Computed values

When PbGe7 (space group P-4m2, #115) is calculated with r2SCAN (remark: without LO-TO splitting), the maximum zone-center phonon frequency (no LO-TO splitting) is 273 cm-1.

When LaZn2HgSi (space group I4mm, #107) is calculated with PET-OMat-S (machine-learned potential) (remark: without LO-TO splitting), the maximum zone-center phonon frequency (no LO-TO splitting) is 280 cm-1.

When In3Al2P4N (space group Imm2, #44) is calculated with PBEsol (remark: without LO-TO splitting), the maximum zone-center phonon frequency (no LO-TO splitting) is 462 cm-1.

When B2Al4Sb5As (space group P3m1, #156) is calculated with PET-OMAD-S (machine-learned potential) (remark: without LO-TO splitting), the maximum zone-center phonon frequency (no LO-TO splitting) is 577 cm-1.

We ran LDA on SrSiO3 (space group R-3, #148) (remark: without LO-TO splitting) and found that its maximum zone-center phonon frequency (no LO-TO splitting) is 783 cm-1.

As measured, MgSiO3 (R-3) has a highest zone-centre phonon of 802 cm⁻¹ (powder, 293 K, Raman spectroscopy). When MgSiO3 (space group C2/m) is calculated with r2SCAN (remark: without LO-TO splitting), the maximum zone-center phonon frequency (no LO-TO splitting) is 1048 cm-1.

We ran r2SCAN on LaSb2O4Cl (space group P4/mmm, #123) (remark: without LO-TO splitting) and found that its maximum zone-center phonon frequency (no LO-TO splitting) is 534 cm-1.

When HfTiCu (space group I4mm) (+3% uniaxial strain along [100], other dimensions held) is calculated with PET-OMat-S (machine-learned potential) (remark: without LO-TO splitting), the maximum zone-center phonon frequency (no LO-TO splitting) is 232 cm-1.

Measurements on unstrained MoS2 (P63/mmc) find a highest zone-centre phonon of 470 cm⁻¹ (300 K, infrared reflectivity). We ran rev-vdW-DF2 on 3R-MoS2 (+3% uniaxial strain along [11-20]) (remark: without LO-TO splitting) and found that its maximum zone-center phonon frequency (no LO-TO splitting) is 451 cm-1.

When Ru (-1.5% uniaxial strain along [0001]) is calculated with MACE-MPA-0 (machine-learned potential) (remark: without LO-TO splitting), the maximum zone-center phonon frequency (no LO-TO splitting) is 223 cm-1.

We ran vdW-DF3-opt2 on Rb2CdF2Cl2 (space group I4/mmm, #139) (at 6 GPa) (remark: without LO-TO splitting) and found that its maximum zone-center phonon frequency (no LO-TO splitting) is 427 cm-1.

When CoAsO4 (space group C2/m, #12) (-1.2% biaxial strain in the (100) plane) is calculated with rVV10 (remark: without LO-TO splitting), the maximum zone-center phonon frequency (no LO-TO splitting) is 644 cm-1.